{"formula": "trigonal zinc silicon nitride (ZnSiN2)", "sg": "P3m1", "case": "+1.5% biaxial strain in the (0001) plane, other dimensions held", "xc": "GW (G0W0 from PBE)", "calculated energy band gap [eV]": 1.8}
{"formula": "tetragonal germanium oxide", "case": "+6.75% shear strain between [100] and [001]", "experiment": "unstrained GeO2 (rutile, P42/mnm): band gap = 4.68 eV (10 K, optical absorption)", "xc": "GW (G0W0 from PBEsol)", "calculated energy band gap [eV]": 3.6}
{"formula": "BaK2S2", "sg": "P-3m1", "xc": "GW (G0W0 from PBEsol)", "calculated energy band gap [eV]": 4.2}
{"formula": "rocksalt calcia", "experiment": "band gap = 6.9 eV (rocksalt)", "xc": "r2SCAN meta-GGA", "calculated energy band gap [eV]": 4.2}
{"formula": "trigonal GaAlN2", "sg": "P3m1", "xc": "r²SCAN0", "calculated energy band gap [eV]": 4.9}
{"formula": "hexagonal MoNbS4", "sg": "P-6m2", "xc": "r²SCAN+D3(BJ)", "calculated energy band gap [eV]": 0.0}
{"formula": "wurtzite MgO", "sg": "P63mc", "experiment": "MgO (Fm-3m): band gap = 7.83 eV", "xc": "GW (G0W0 from PBE)", "calculated energy band gap [eV]": 5.7}
{"formula": "trigonal PbSiC2", "sg": "P3m1", "case": "-1% biaxial strain in the (0001) plane", "xc": "HSE06@PBE", "calculated energy band gap [eV]": 1.3}
{"formula": "orthorhombic HfZr3O8", "sg": "Pmm2", "xc": "HSE06@PBE", "calculated energy band gap [eV]": 6.2}
{"formula": "orthorhombic TaV7N8", "sg": "Fmm2", "xc": "DFT-LDA", "calculated energy band gap [eV]": 0.0}
{"formula": "rhombohedral Sc4In3N7", "sg": "R-3m", "case": "R-3m order with 14% unlike pairs", "xc": "r2SCAN meta-GGA", "calculated energy band gap [eV]": 0.9}
{"formula": "wurtzite BeO", "sg": "P63mc", "experiment": "band gap = 10.6 eV", "xc": "r2SCAN meta-GGA", "calculated energy band gap [eV]": 8.2}
{"formula": "orthorhombic Al2TaNbO8", "sg": "Pnc2", "case": "+1.5% biaxial strain in the (100) plane", "xc": "HSE06@PBE", "calculated energy band gap [eV]": 4.9}
{"formula": "orthorhombic Ti2NiSi6", "sg": "Immm", "case": "on the lattice of Co2NiSi6", "xc": "DFT (PBEsol)", "calculated energy band gap [eV]": 0.0}
{"formula": "orthorhombic Be3CdO4", "sg": "Amm2", "xc": "HSEsol", "calculated energy band gap [eV]": 3.7}
{"formula": "orthorhombic dipotassium trisulfide (K2S3)", "sg": "Cmc2_1", "xc": "rSCAN", "calculated energy band gap [eV]": 1.5}
{"formula": "rhombohedral Li2TaNbO6", "sg": "R3", "case": "+0.75% biaxial strain in the (0001) plane", "xc": "DFT (PBE)", "calculated energy band gap [eV]": 4.1}
{"formula": "Sr2HfZrO6", "sg": "I4/m", "xc": "HSE06@PBE", "calculated energy band gap [eV]": 5.7}
{"formula": "monoclinic Ta2Nb2AsBi3", "sg": "C2", "case": "-2% biaxial strain in the (001) plane", "xc": "DFT-LDA", "calculated energy band gap [eV]": 0.0}
{"formula": "rhombohedral Li2CaSi2O6", "sg": "R-3", "xc": "DFT (PBE)", "calculated energy band gap [eV]": 3.2}
{"formula": "alpha-caustic soda", "sg": "Cmcm", "case": "+4.5% biaxial strain in the (001) plane, other dimensions held", "xc": "HSE06@PBE", "calculated energy band gap [eV]": 4.5}
{"formula": "zincblende cadmium(II) sulfide", "sg": "F-43m", "case": "-3% biaxial strain in the (001) plane", "experiment": "unstrained CdS (sphalerite, F-43m): band gap = 2.42 eV (298 K)", "xc": "HSE06 hybrid DFT", "calculated energy band gap [eV]": 2.2}
{"formula": "monoclinic niobium(IV) oxide (NbO2)", "sg": "C2/m", "case": "-4.5% uniaxial strain along [001]", "experiment": "unstrained NbO2 (I41/a): band gap = 0.88 eV", "xc": "DFT (PBEsol)", "calculated energy band gap [eV]": 0.0}
{"formula": "orthorhombic Hg2TeS", "sg": "Fmmm", "xc": "r2SCAN meta-GGA", "calculated energy band gap [eV]": 0.0}
{"formula": "tetragonal arsenic(V) fluoride (AsF5)", "sg": "I4/m", "xc": "PBE0@PBE", "calculated energy band gap [eV]": 6.9}
{"formula": "tetragonal InAlN2", "sg": "P-4m2", "experiment": "Al0.5In0.5N (alloy, wurtzite, P63mc): optical gap = 2.56 eV (film, sputtered on sapphire, degenerate n-type 10^20-10^21 cm-3, Burstein-Moss shifted)", "xc": "HSE06@PBE", "calculated energy band gap [eV]": 2.1}
{"formula": "trigonal In4Ga4SSe7", "sg": "P3m1", "case": "at 2 GPa", "xc": "HSE06@PBE", "calculated energy band gap [eV]": 1.2}
{"formula": "tetragonal magnesium metatitanate (MgTiO3)", "sg": "P4mm", "experiment": "MgTiO3 (geikielite, R-3): band gap = 3.7 eV", "xc": "GW (G0W0 from PBEsol)", "calculated energy band gap [eV]": 4.6}
{"formula": "ScSbSeTe2", "case": "sheet, +1% uniaxial strain along a shortest lattice vector", "xc": "HSE06 hybrid DFT", "remark": "doubtful: the k-points may have missed a band edge, or a crossing of bands", "calculated energy band gap [eV]": 1.3}
{"formula": "tetragonal lithium indate", "case": "at 20 GPa", "experiment": "LiInO2 (tetragonal, I41/amd) at ambient pressure: band gap = 4.0 eV (powder, UV-vis diffuse reflectance)", "xc": "HSE06@PBE", "calculated energy band gap [eV]": 3.9}
{"formula": "Cd2ZnS2Se", "sg": "I-4m2", "case": "+1% biaxial strain in the (001) plane, other dimensions held", "xc": "DFT-LDA", "calculated energy band gap [eV]": 1.0}
{"formula": "WMo3N4", "sg": "P63mc", "case": "at 5 GPa", "xc": "WC", "calculated energy band gap [eV]": 0.0}